Computed values

BaCu2GeS4 in I-42m | DFT-r2SCAN (remark: doubtful: two programs disagree under PBEsol) | extinction coefficient at 589 nm: 0.202 | refractive index at 193 nm: 2.486
SrPtCl6 in R-3m | DFT (LDA) (remark: doubtful: it includes the strain energy of another functional's geometry) | formation energy: -1.40 eV per atom
monoclinic C28H10F8Te4 in P2_1/c | r2SCAN+D3(BJ)+SOC | calculated band gap: 1.39 eV
Mg3ZnV2O8 in R-3m, +1.2% uniaxial strain along [0001] | DFT-r2SCAN | mean transverse strain: -0.320 %
rhombohedral Cr3MnSe8 in R-3m, under biaxial strain of -4.5% in the (0001) plane | DFT-HSE06 | largest spin moment on one atom: 3.514 μB
tetragonal ordered Sn0.8Ge0.2Te in I4/mmm, uniaxial strain ε = -1.5% along [001] | DFT-r2SCAN | volume: 30.8 Å³ per atom
monoclinic La8Y2Sb2SeS3 in C2/m | DFT-PBEsol | density of states within about 0.4 eV of the Fermi level: 1.031 states/eV per atom
tetragonal NpFe2Si2 in I4/mmm, under biaxial strain of +4.5% in the (001) plane | MACE-MPA-0 (machine-learned potential) | volume: 15.7 Å³ per atom
hcp argon, P = 2 GPa | HISS | calculated band gap: 11.53 eV; vs measured: Ar (solid) at ambient pressure: band gap 14.2 eV (direct)
rhombohedral Ti3NiS6 in R-3 | GFN1-xTB (tight binding) (remark: doubtful: it relaxed to a cell whose proportions differ from the given one's by over 8%) | volume: 17.1 Å³ per atom; vs measured: volume 16.95 Å³/atom (diffraction)
monoclinic Co3Pt2Si5 in C2/m | MACE-MPA-0 (machine-learned potential) | lowest optical phonon at the zone centre (negative if imaginary): -76.64 cm⁻¹
PuCo3 in R-3m, +1% biaxial strain in the (0001) plane | DFT-r2SCAN | density of states within about 0.4 eV of the Fermi level: 1.656 states/eV per atom | spin polarisation near the Fermi level: -6.26 % | largest spin moment on one atom: 4.395 μB